{"formula": "Cu5 In3 O4", "sg": "Pm, monoclinic", "xc": "SevenNet-l3i5 (machine-learned potential)", "remark": "doubtful: it relaxed to a cell whose proportions differ from the given one's by over 8%", "formation energy per atom [eV atom⁻¹]": -0.46}
{"formula": "Hf1 N3 Nb1 Ti1", "sg": "P3m1, trigonal", "xc": "DFT-PBEsol", "mean atomic volume [Å3/atom]": 10.4}
{"formula": "scandium niobate", "sg": "P-4m2, tetragonal", "xc": "DFT-PBE", "harmonic mean of the directional hole effective masses [mₑ]": 1.371}
{"formula": "Ge1 P8 Si5", "sg": "Pm, monoclinic", "xc": "PET-OMat-S (machine-learned potential)", "formation energy per atom [eV atom⁻¹]": 0.02}
{"formula": "delta′-niobium nitride", "sg": "P6_3/mmc, hexagonal", "case": "+1% biaxial strain in the (0001) plane", "observed": "unstrained NbN (P63/mmc): volume = 10.55 Å³/atom (diffraction)", "xc": "DFT-PBE", "mean atomic volume [Å3/atom]": 10.9}
{"formula": "Sr2InVS6", "sg": "Pmm2", "xc": "PET-OMAD-S (machine-learned potential)", "polycrystalline shear modulus in the Voigt-Reuss-Hill approximation [GPa]": 19.03, "Hill Young's modulus E_H [GPa]": 50.52}
{"formula": "In4 P1 Sb3", "sg": "P-43m, cubic", "xc": "optB88-vdW", "formation energy per atom [eV atom⁻¹]": -0.10}
{"formula": "Ge3 N8 Sn3", "sg": "P-6, hexagonal", "xc": "HSE06@PBE", "calculated band-gap energy [eV]": 1.73}
{"formula": "TaVS5", "sg": "Pm", "xc": "DFT-PBE", "formation energy per atom [eV atom⁻¹]": -0.52}
{"formula": "Co2 Ni1 Ru2 Si10", "sg": "Cm, monoclinic", "case": "+3% biaxial strain in the (001) plane, other dimensions held", "xc": "BLYP", "density of states within about 0.4 eV of the Fermi energy [states/eV per atom]": 0.415}
{"formula": "Al1 Li1 O6 Zr2", "sg": "Pmm2, orthorhombic", "xc": "DFT-PBE", "lattice parameter along the a axis [Å]": 3.470, "b [Å]": 9.347, "c lattice constant [Å]": 4.050, "calculated density [g/cm^3]": 3.949, "mean nearest-neighbour distance [Å]": 1.984}
{"formula": "Cu1 O2 Pb1", "case": "2D form", "xc": "DFT-PBE", "density of states within about 0.2 eV of the Fermi energy [states/eV per atom]": 0.244}
{"formula": "PtNi3Si4", "sg": "Pm", "case": "+1.5% biaxial strain in the (001) plane", "xc": "SevenNet-l3i5 (machine-learned potential)", "mean atomic volume [Å3/atom]": 13.1}
{"formula": "Hg2 La1", "sg": "P6/mmm, hexagonal", "case": "-2% biaxial strain in the (0001) plane", "xc": "PET-OMat-S (machine-learned potential)", "total energy per atom referenced to zero strain [meV per atom]": 5.914, "⟨σ_∥⟩ (tension positive) [GPa]": -1.741}
{"formula": "Hg1 Pb2 Se3", "sg": "P-3m1, trigonal", "xc": "PET-MAD-S 1.6 (machine-learned potential)", "lowest Γ-point phonon frequency excluding acoustic modes (imaginary reported as negative) [cm^-1]": 38.43}
{"formula": "L12 TaIr3", "sg": "Pm-3m, cubic", "case": "+2.25% biaxial strain in the (001) plane", "xc": "DFT-PBEsol", "lowest Γ-point phonon frequency excluding acoustic modes (imaginary reported as negative) [cm^-1]": 110.0}
{"formula": "Al1 C2 Cu1 O6", "sg": "R-3, rhombohedral", "case": "+1.5% biaxial strain in the (0001) plane, other dimensions held", "xc": "revPBE", "calculated band-gap energy [eV]": 1.46}
{"formula": "La3FeAl2O9", "sg": "P4/mmm", "xc": "DFT-PBE", "remark": "doubtful: the k-mesh, or the interpolation on it, may be too coarse", "magnetic moment [μB/atom]": 0.17}
{"formula": "Sc2BN3", "sg": "P3m1", "xc": "LAK", "mean atomic volume [Å3/atom]": 12.3}
{"formula": "tantalum pentoxide", "sg": "Pmm2, orthorhombic", "case": "-2% biaxial strain in the (001) plane", "xc": "PET-MAD-S 1.6 (machine-learned potential)", "total energy per atom referenced to zero strain [meV per atom]": 11.40, "⟨σ_∥⟩ (tension positive) [GPa]": -7.421}
{"formula": "Heusler Co2MnSi", "sg": "Fm-3m, cubic", "observed": "band gap = 0 eV (full-Heusler, metallic, no gap)", "xc": "RPBE", "calculated band-gap energy [eV]": 0.00}
{"formula": "trigonal selenium", "sg": "P3_121, trigonal", "observed": "C44 = 14.8 GPa (trigonal, single crystal, 298 K), Poisson's ratio = 0.27 (from measured elastic constants, ultrasonic)", "xc": "PET-OMat-S (machine-learned potential)", "elastic constant C44 [GPa]": 10.96, "Poisson's ratio (Voigt–Reuss–Hill average)": 0.200}
{"formula": "Al1 Cu2 In1 O4", "sg": "P-3m1, trigonal", "xc": "DFT-PBEsol", "remark": "doubtful", "average electronic part of the relative permittivity": 5.553, "direction-averaged n(0)": 2.357}
{"formula": "S7 Se1 V1 W3", "sg": "P3m1, trigonal", "xc": "PBE+D3(BJ)", "formation energy per atom [eV atom⁻¹]": -0.92}
{"formula": "cubic barium zirconate", "case": "+0.75% shear strain between [001] and [110]", "observed": "unstrained BaZrO3 (cubic perovskite, Pm-3m): band gap = 4.76 eV (UV-visible transmittance)", "xc": "HSEsol", "calculated band-gap energy [eV]": 4.57}
{"formula": "magnesium metastannate", "sg": "R-3, rhombohedral", "case": "R-3 order with 62% unlike pairs", "xc": "DFT (r2SCAN)", "remark": "doubtful: it includes the strain energy of another functional's geometry", "formation energy per atom [eV atom⁻¹]": -2.27}
{"formula": "cubic barium titanate", "sg": "Pm-3m, cubic", "observed": "BaTiO3 (P4mm): electronic permittivity = 5.4", "xc": "DFT-PBEsol", "lowest Γ-point phonon frequency excluding acoustic modes (imaginary reported as negative) [cm^-1]": -197.9, "average electronic part of the relative permittivity": 6.768}
{"formula": "rutile titanium dioxide", "case": "+2% uniaxial strain along [100], other dimensions held", "xc": "DFT-PBEsol", "mean nearest-neighbour distance [Å]": 1.949, "distance from oxygen to the closest atom in its first coordination shell [Å]": 1.949, "distance from oxygen to the furthest atom in its first coordination sphere [Å]": 2.003}
{"formula": "I1 In2 P1", "sg": "P-6m2, hexagonal", "xc": "DFT (LDA)", "mean atomic volume [Å3/atom]": 33.6}
{"formula": "O8 Sc1 Ta2 Y1", "sg": "P2, monoclinic", "xc": "DFT-PBE", "remark": "doubtful", "electron effective mass m* [mₑ]": 1.81}
{"formula": "Li3Mg3Ag2", "sg": "Amm2", "case": "+2% biaxial strain in the (001) plane, other dimensions held", "xc": "DFT-PBEsol", "mean nearest-neighbour distance [Å]": 2.875, "distance from magnesium to the closest atom in its first coordination shell [Å]": 2.831, "distance from magnesium to the furthest atom in its first coordination sphere [Å]": 3.089}
{"formula": "Mo1 Se3 Te1 Zr1", "sg": "P3m1, trigonal", "case": "-2.4% biaxial strain in the (0001) plane, other dimensions held", "xc": "r²SCAN+rVV10", "mean nearest-neighbour distance [Å]": 2.638, "distance from tellurium to the closest atom in its first coordination shell [Å]": 2.925, "distance from tellurium to the furthest atom in its first coordination sphere [Å]": 2.925}